{"compound": "zinc-blende InSb", "system": "Hf substituting for In (Hf_In), 1 in every 16 substituted", "method": "DFT-PBEsol", "theoretical gap between filled and empty levels [eV]": 0.000}
{"compound": "diamond cubic Si", "space_group": "Fd-3m", "method": "DFT-HSE06", "theoretical smallest direct gap [eV]": 3.339, "measured": "smallest direct gap 3.4 eV (diamond, approximate)"}
{"compound": "norsethite BaC2MgO6", "space_group": "R-3m", "system": "(11-20) surface, film 7.5 angstroms in thickness", "method": "DFT-PBEsol", "surface energy [J/m²]": 0.85}
{"compound": "Ga2TeSe", "space_group": "R3m", "system": "sheet, 2 layers", "method": "PBEsol+D3", "remark": "doubtful", "electron affinity [eV]": 4.43}
{"compound": "perovskite KNiF3", "space_group": "Pm-3m", "method": "DFT-r2SCAN", "lattice constant a [Å]": 3.996, "measured": "a = 4.012 Å"}
{"compound": "GaAlN2", "space_group": "P3m1", "method": "PBEsol+D3", "volume [Å³ per atom]": 10.9}
{"compound": "HfSiTa", "space_group": "Pnma", "system": "(010) surface, film 7.2 angstroms in thickness", "method": "DFT-PBEsol", "surface energy [J/m²]": 2.81}
{"compound": "ullmannite (NiSSb)", "system": "(001) surface, film 11.7 angstroms in thickness", "method": "DFT-r2SCAN", "work function [eV]": 4.80}
{"compound": "HfZrSe4", "space_group": "R-3m", "system": "(11-20) surface, 5.0 Å film", "method": "DFT-PBE", "work function [eV]": 4.70}
{"compound": "CGeSi6", "space_group": "Cm", "system": "(010) surface, film 9.3 angstroms in thickness", "method": "DFT-PBEsol", "work function [eV]": 4.92}
{"compound": "marcasite FeTe2", "space_group": "Pnnm", "system": "(010) surface, 9.2 Å film", "method": "PET-OMat-S (machine-learned potential)", "surface energy [J/m²]": 0.67}
{"compound": "MoTi", "space_group": "Cmmm", "system": "(010) surface, film 4.6 angstroms in thickness", "method": "DFT-PBEsol", "density of states within about 0.2 eV of the Fermi level [states/eV per atom]": 1.097}